Simulation summary

Calculations on BaMg2PbSn [#129] with r2SCAN+rVV10 yield a formation energy of -0.54 eV/atom.
Calculations on LaB2C4 [#6] with r2SCAN meta-GGA yield a formation energy of -0.31 eV/atom.
With optB86b-vdW, we obtain for ScGeTe3 [#148] a formation energy of -0.65 eV/atom.
Calculations on InPb [P-6m2] with r2SCAN meta-GGA yield a formation energy of 0.04 eV/atom. In experiments on InPb (alloy, Fm-3m), the formation enthalpy is 2.594 kJ/mol (315 K, liquid tin solution calorimetry).
Calculations on Li4Sr3Sb4 [#71] with r2SCAN+rVV10 yield a formation energy of -1.04 eV/atom.
Calculations on BaTeO3 [Pm-3m] with r2SCAN+rVV10 yield a formation energy of -1.96 eV/atom.
With r2SCAN+rVV10, we obtain for Li4CdO3 [I-4m2] a formation energy of -1.80 eV/atom.
Calculations on AcBiI [#63] with vdW-DF3-opt2 yield a formation energy of -1.16 eV/atom.
Calculations on KZn4AsP2 [#166] with DFT (PBEsol) yield a formation energy of -0.29 eV/atom.
With DFT (PBEsol), we obtain for Mg3Ag12Hg3Ga2 [#155] a formation energy of -0.10 eV/atom.
Calculations on LiGaF4 [#14] with r2SCAN meta-GGA yield a formation energy of -3.01 eV/atom.
Calculations on NbPSe [#71] with HSE06 hybrid DFT yield a formation energy of -0.86 eV/atom.
With r2SCAN+rVV10, we obtain for RbTlO2 [#166] a formation energy of -1.19 eV/atom.
With rev-vdW-DF2, we obtain for PdP2Br6 [#148] a formation energy of -0.23 eV/atom.
Calculations on LuRh3B2 [#191] with r2SCAN meta-GGA yield a formation energy of -0.76 eV/atom.
With r2SCAN+rVV10, we obtain for CaYN2H [R3m] a formation energy of -1.32 eV/atom.
Calculations on BaPdIn2 [#63] with r2SCAN meta-GGA yield a formation energy of -0.69 eV/atom.
Calculations on Cr3NiH4 [#123] (no spin) with r2SCAN meta-GGA yield a formation energy of 0.27 eV/atom.
Calculations on KRuAs [#129] with r2SCAN meta-GGA yield a formation energy of -0.47 eV/atom.
With DFT (PBEsol), we obtain for Zr3Ge [#223] a formation energy of -0.42 eV/atom.
Calculations on Li5P [#191] with r2SCAN meta-GGA yield a formation energy of -0.45 eV/atom.
Calculations on LiCaFeAs2 [#129] with r2SCAN meta-GGA yield a formation energy of -0.74 eV/atom.
With r2SCAN meta-GGA, we obtain for KGaSbH [#156] a formation energy of -0.43 eV/atom.
With r2SCAN meta-GGA, we obtain for Ho2Ni2AlB6 [#65] a formation energy of -0.67 eV/atom.